Simulation summary

PET-MAD-S 1.6 (machine-learned potential) run on Mg3BiH3 (magnesium bismuth hydride) (space group Pm-3m, no. 221) finished: bulk modulus = 40 GPa
DFT (LDA) run on AsI3 (space group P-31m, no. 162) finished: bulk modulus = 14 GPa
DFT-PBE run on intermetallic LiIn (space group Pm-3m, no. 221), at the lattice parameters of RhIn finished: bulk modulus = 61 GPa; vs experimental value: LiIn (β-brass type, Pm-3m): bulk modulus = 46 GPa (high-pressure phase, zero-pressure value from fit)
DFT-r2SCAN run on zinc-blende SiGe finished: bulk modulus = 86 GPa
MACE-MPA-0 (machine-learned potential) run on AlSb (aluminum antimonide) finished: bulk modulus = 54 GPa; vs experimental value: bulk modulus = 58.2 GPa
MACE-MPA-0 (machine-learned potential) run on Ga2Al2P3As (space group R3m, no. 160) finished: bulk modulus = 86 GPa
MACE-MPA-0 (machine-learned potential) run on MnCoPdCu (space group Pmm2) finished: bulk modulus = 146 GPa
PET-MAD-S 1.6 (machine-learned potential) run on YIn2N3 (space group P-3m1) finished: bulk modulus = 167 GPa
SevenNet-0 (machine-learned potential) run on MoGeO4 (space group Cmmm, no. 65) (remark: doubtful: it relaxed to a cell whose proportions differ from the given one's by over 8%) finished: bulk modulus = 204 GPa
PET-MAD-S 1.6 (machine-learned potential) run on FeS2 (space group Pnnm), on the lattice of FeSe2 finished: bulk modulus = 53 GPa; vs experimental value: unstrained FeS2 (marcasite, Pnnm): bulk modulus = 146.5 GPa (298 K, DAC XRD compression)
PET-MAD-S 1.6 (machine-learned potential) run on La2AsF2Cl (space group P4mm, no. 99) finished: bulk modulus = 75 GPa
DFT (LDA) run on intermetallic NaBi2 (space group Fd-3m, no. 227) finished: bulk modulus = 36 GPa
WC run on CaCdPF (space group P4/nmm, no. 129) finished: bulk modulus = 66 GPa
PET-OMAD-S (machine-learned potential) run on Ga3Al3AsSb5 (space group P3m1, no. 156) finished: bulk modulus = 51 GPa
DFT (LDA) run on 3C-SiC (space group F-43m, no. 216) finished: bulk modulus = 227 GPa; vs experimental value: bulk modulus = 224 GPa (β (cubic))
PET-MAD-S 1.6 (machine-learned potential) run on GaP (gallium phosphide) finished: bulk modulus = 78 GPa; vs experimental value: bulk modulus = 91 GPa (zincblende)
r2SCAN+SOC run on NbZn2 (space group Fd-3m) finished: bulk modulus = 156 GPa
GFN1-xTB (tight binding) run on BiSe (space group P63/mmc) finished: bulk modulus = 116 GPa
MACE-MPA-0 (machine-learned potential) run on TiMoSi2 (space group P21/m) (remark: doubtful: it relaxed to a cell whose proportions differ from the given one's by over 8%) finished: bulk modulus = 167 GPa
Stillinger-Weber (force field) run on Hg2SeTe (space group P-4m2) finished: bulk modulus = 46 GPa
PET-MAD-S 1.6 (machine-learned potential) run on LiAlF4 (lithium aluminum fluoride) (space group P-43m, no. 215) finished: bulk modulus = 48 GPa
DFT (LDA) run on wurtzite BP (space group P63mc, no. 186) finished: bulk modulus = 173 GPa; vs experimental value: BP (zinc blende, F-43m): bulk modulus = 173 GPa (elastic measurements)
MACE-MPA-0 (machine-learned potential) run on AlN (aluminum nitride) (space group Fm-3m, no. 225) finished: bulk modulus = 249 GPa; vs experimental value: bulk modulus = 295 GPa (powder, diamond anvil cell equation of state)
PET-MAD-S 1.6 (machine-learned potential) run on intermetallic HfTiW2Mo2 (space group Imm2, no. 44) finished: bulk modulus = 176 GPa
MACE-MPA-0 (machine-learned potential) run on intermetallic RuNiCo2 (space group R3m, no. 160) finished: bulk modulus = 224 GPa
rigid-ion Morse (force field) run on Ca3Zn2O5 (calcium zinc oxide) (space group R-3m, no. 166) finished: bulk modulus = 135 GPa
DFT-PBE run on NaCl-type RbCl finished: bulk modulus = 14 GPa; vs experimental value: bulk modulus = 15.6 GPa (ultrasonic)
DFT-r2SCAN run on W finished: bulk modulus = 332 GPa; vs experimental value: bulk modulus = 310 GPa (bcc)
DFT-PBEsol run on Sr4SeS3 (space group Pm-3m, no. 221) finished: bulk modulus = 51 GPa
GFN1-xTB (tight binding) run on Ga5AlN6 (gallium aluminum nitride) (space group R3, no. 146) finished: bulk modulus = 98 GPa
DFT-PBE run on TiGa3N4 (space group Pm-3m) finished: bulk modulus = 204 GPa
rev-vdW-DF2 run on 1T-VS2, at the lattice parameters of TiS2 finished: bulk modulus = 23 GPa